Calculated properties

Formula	Symmetry	Case	measured	Theory	Remark	Result
arsenopyrite-type FeAsSe	-	-	band gap 0.6 eV (arsenopyrite type, ceramic, thermal gap, from resistivity at 600-900 K, resistivity vs temperature), band gap 0.6 eV (Arrhenius slope of resistivity)	HSE06 hybrid DFT	-	calculated direct band gap 1.30 eV; calculated Eg (with SOC) 1.13 eV
NaCaMnV2(PO4)3	C2/c, no. 15	-	-	r²SCAN+U	-	largest local moment 4.28 μB; magnetisation μ0M 0.00 T; magnetic energy difference ΔE = E_other − EFM (lowest-energy other order) -45 meV per magnetic atom
Cr3B4	Immm, no. 71	-	density 5.76 g/cm³ (orthorhombic)	r2SCAN meta-GGA	-	theoretical density 5.77 g cm⁻³; energy relative to competing phases 11 meV per atom; cohesive energy Ec 5.41 eV per atom; D(EF) 0.44 per eV per atom
PbLa7GaAl7O24	P1, no. 1	-	-	r²SCANh	-	enthalpy of formation -3.36 eV per atom
neodymium(III) oxide	Ia-3, no. 206	-	Nd2O3 (C-form, Ia-3): optical gap 4.0 eV (film, 298 K, UV absorption edge)	r²SCAN0	4f levels left out	calculated direct band gap 6.18 eV
Cs2CuPdCl5	P4/mmm	(211) surface	-	r2SCAN meta-GGA	perhaps lowered by a distortion	γ_surf 0.15 J/m2
Li2Mg2O3	R-3m	-	-	r2SCAN meta-GGA	-	rigidity modulus 104 GPa; elastic modulus 246 GPa
Ba2CBi	Pbam	-	-	r²SCAN+rVV10	-	volume 38.3 Å3/atom
Mn3H4As2O8	P-3, no. 147	-	-	r²SCAN+U+rVV10	-	bulk modulus K 40 GPa
ordered Sr0.5Ca0.5YSc2Si2S2	P21/m, no. 11	-	-	r2SCAN meta-GGA	-	enthalpy of formation -1.60 eV per atom
CsRh4Ge3	R-3m, no. 166	-	-	r²SCAN+rVV10	-	theoretical density 7.59 g cm⁻³; energy relative to competing phases 155 meV per atom; cohesive energy Ec 4.86 eV per atom; D(EF) 0.52 per eV per atom
K4MgSi2Se2	P-42m	-	-	HSE06 hybrid DFT	-	calculated band gap 1.15 eV
MgCd3Sb8Si2Br16	P3m1	(0001) surface	-	r²SCAN+rVV10	-	γ_surf 0.10 J/m2
TiV4MoO9	P321, no. 150	(01-12) facet	-	r2SCAN meta-GGA	on the second side of (01−12), next to Mo and O	r2SCAN dissociative adsorption energy of H2 (adjacent fragments) -0.55 eV
Ta3VP4	P63/mmc, no. 194	(10-12) facet	-	r2SCAN meta-GGA	-	γ_surf 2.34 J/m2
Eu3GaO	Imma, no. 74	(010) facet	-	r2SCAN meta-GGA	-	electron work function 2.76 eV
hexagonal samaria	P-3m1, no. 164	-	Sm2O3 (phase not stated): density 7.43 g/cm³ (288 K, pycnometry)	r2SCAN meta-GGA	-	theoretical density 7.89 g cm⁻³; energy relative to competing phases 17 meV per atom
K8Sr8Sn8HCl39	P1, no. 1	-	-	r²SCAN+rVV10	-	volume 26.5 Å3/atom
BaThRe4Si4C2	P4/mmm, no. 123	(001) facet	-	r2SCAN meta-GGA	-	electron work function 1.48 eV
CsRh3O6	P-4, no. 81	(110) facet	-	r2SCAN meta-GGA	-	γ_surf 0.61 J/m2
Sc23MoTeSe23S24	P1, no. 1	-	-	r2SCAN meta-GGA	-	theoretical density 4.11 g cm⁻³; energy relative to competing phases 100 meV per atom; cohesive energy Ec 4.82 eV per atom
brannerite-type zinc metavanadate	-	(201) facet, on: cation	-	r²SCAN+U	-	H2O adsorption energy at a metal or metalloid cation site -1.09 eV; NH3 adsorption energy at a metal or metalloid cation site -1.20 eV; H2O adsorption energy minus NH3 adsorption energy on a metal/metalloid cation 0.10 eV
SrTaN2	R-3m, no. 166	-	-	a learned potential, on a structure that the potential relaxed and DFT didn't	-	equilibrium volume V0 from ML force field relaxation only (no DFT relaxation) 13.05 Å3/atom; E_f (MLIP energy and geometry, not DFT-relaxed) -1.133 eV per atom; energy relative to competing phases from a machine-learning potential, on a geometry optimized with the potential but not with DFT 112 meV per atom
Ca4SnAs4	P212121	-	-	r2SCAN meta-GGA	-	volume 26.0 Å3/atom
LiSnN	P63mc, no. 186	-	-	HSE06 hybrid DFT	-	calculated band gap 1.39 eV
MnVW6Se16	Amm2	-	-	HSE06 hybrid DFT	-	calculated band gap 0.71 eV
ordered In0.5Al0.5Se	C2/c, no. 15	-	-	r2SCAN meta-GGA	-	theoretical density 4.31 g cm⁻³; energy relative to competing phases 60 meV per atom; cohesive energy Ec 3.55 eV per atom
KPd2	Fd-3m, no. 227	-	-	r2SCAN meta-GGA	-	theoretical density 7.00 g cm⁻³; energy relative to competing phases -49 meV per atom; cohesive energy Ec 3.07 eV per atom; D(EF) 0.60 per eV per atom
Cu3Hf2Ta2O12	Pn-3, no. 201	-	-	r²SCAN+U	-	largest local moment 0.70 μB; magnetisation μ0M 0.00 T; magnetic energy difference ΔE = E_other − EFM (lowest-energy other order) -3 meV per magnetic atom
Li6InN3	C2/m, no. 12	-	-	r2SCAN meta-GGA	-	rigidity modulus 57 GPa; elastic modulus 138 GPa
Cs2Cu4TiMoTe4Se4	C2, no. 5	-	-	r2SCAN meta-GGA	-	magnetization M 0.00 μ_B/atom
Ca6Y2O9	P-31m, no. 162	-	-	r2SCAN meta-GGA	-	rigidity modulus 70 GPa; elastic modulus 173 GPa